Ag2 Cu4 Pt1 (No. 44), +3.6% uniaxial strain along [100], other dimensions held
functional: r2SCAN
density of states N(E) averaged over approximately E_F ± 0.2 eV: 0.294 states/eV per atom
energy difference ΔE with respect to the unstrained lattice: 10.42 meV/atom
stress along the uniaxial loading direction (positive for tension): 6.734 GPa

La2 Mg1 (No. 139), at 1.5 GPa
functional: PET-MAD-S 1.6 (machine-learned potential)
volume: 31.4 Å3/atom

Co1 Ru2 Sn1 (No. 216)
functional: r2SCAN
remark: doubtful
volume: 15.0 Å3/atom

Ni2 O8 P1 Sb1 (No. 44)
functional: HSE06
largest single-site spin moment (m_max): 1.292 Bohr magnetons

Ba2 Bi1 O6 Ta1 (No. 148), +1.2% shear strain between [1-100] and [0001]
functional: HSE06+BSE
589 nm refractive index with excitonic contributions included: 2.454

Mn5P3 (I4/mcm)
functional: r2SCAN
density of states N(E) averaged over approximately E_F ± 0.4 eV: 0.376 states/eV per atom
spin polarization P close to the Fermi level: -0.05 %
modulus of rigidity (Hill average): 79.18 GPa
Young's modulus E in the Hill approximation: 199.3 GPa
elastic stiffness coefficient c11: 285.4 GPa
elastic stiffness coefficient c12: 70.14 GPa

As1 S2 Sb2 (No. 12), +4.5% biaxial strain in the (100) plane
functional: MN12-SX
computed bandgap energy: 0.98 eV

MnFe4Pt3Pd4 (Pmmm), +1.5% shear strain between [100] and [010]
functional: HSE12s
remark: not the ground state
density of states N(E) averaged over approximately E_F ± 0.4 eV: 0.319 states/eV per atom
spin polarization P close to the Fermi level: -27.44 %
largest single-site spin moment (m_max): 4.409 Bohr magnetons

Mn2Fe2Pt4Ni5 (Cm)
functional: PET-OMat-S (machine-learned potential)
ΔE_f: -0.17 eV per atom

S4 Se4 V1 W3 (No. 44)
functional: GFN1-xTB (tight binding)
density of states N(E) averaged over approximately E_F ± 0.4 eV: 0.422 states/eV per atom

Al3Te2Se2 (C2/m), -0.75% biaxial strain in the (100) plane
functional: r2SCAN+rVV10
density of states N(E) averaged over approximately E_F ± 0.2 eV: 0.212 states/eV per atom

SrAu3Al2 (P6/mmm)
functional: SevenNet-0 (machine-learned potential)
lowest zone-centre optic mode frequency (negative when imaginary): 22.57 cm-1

TlInF6 (R-3), on the lattice of TlGaF6
functional: r2SCAN
elastic stiffness coefficient c33: 76.43 GPa
elastic stiffness coefficient c44: 38.24 GPa
Poisson's ratio (Hill): 0.376
polycrystalline longitudinal sound velocity: 3.717 km/s
v_t (polycrystal): 1.659 km/s
θ_D^el: 235.4 K

C1 Co1 Cr1 Fe1 Y1 (No. 47), -3% biaxial strain in the (001) plane
functional: optPBE-vdW
magnetic moment per atom: 0.27 Bohr magnetons per atom

Cr1 S2 Sb1 (No. 12)
functional: PBEsol
remark: doubtful: it relaxed to a cell whose proportions differ from the given one's by over 8%
ΔE_f: -0.50 eV per atom

C4H8N3O4P (No. 1), at 4.5 GPa
functional: MN12-SX
computed minimum vertical band gap: 4.501 eV

Bi2 Mg4 P2 Pb1 (No. 123)
functional: rSCAN
ΔE_f: -0.26 eV per atom

C1 Lu6 N2 (No. 12)
functional: PBEsol
ΔE_f: -0.95 eV per atom

ThCr2Si2-type BaPd2As2, at 1.5 GPa
functional: HSE06
density of states N(E) averaged over approximately E_F ± 0.2 eV: 0.351 states/eV per atom

C1 O1 Se1 (No. 160), +4.5% biaxial strain in the (10-10) plane, other dimensions held
functional: HSE06+D3
computed minimum vertical band gap: 5.614 eV
energy difference ΔE with respect to the unstrained lattice: 2.468 meV/atom
mean biaxial stress (tension positive): 0.400 GPa

beta-CuCNS (No. 186), -3% uniaxial strain along [11-20]
functional: HSE06
computed minimum vertical band gap: 3.553 eV
energy difference ΔE with respect to the unstrained lattice: 1.746 meV/atom
stress along the uniaxial loading direction (positive for tension): -0.994 GPa
experiment: CuCNS (rhombohedral beta-CuCNS, R3m): smallest direct gap 3.84 eV (film, UV-vis absorption)

Cd1 H1 Li1 Se1 (No. 166)
functional: PET-OMat-S (machine-learned potential)
elastic stiffness coefficient c44: 11.37 GPa
Poisson's ratio (Hill): 0.347
polycrystalline longitudinal sound velocity: 2.944 km/s
v_t (polycrystal): 1.424 km/s
θ_D^el: 177.3 K

Sc2CrPd9 (P4/mmm)
functional: PBEsol+SOC
magnetic moment per atom: 0.18 Bohr magnetons per atom

osmium hexafluoride (No. 148)
functional: PBEsol+SOC
magnetic moment per atom: 0.26 Bohr magnetons per atom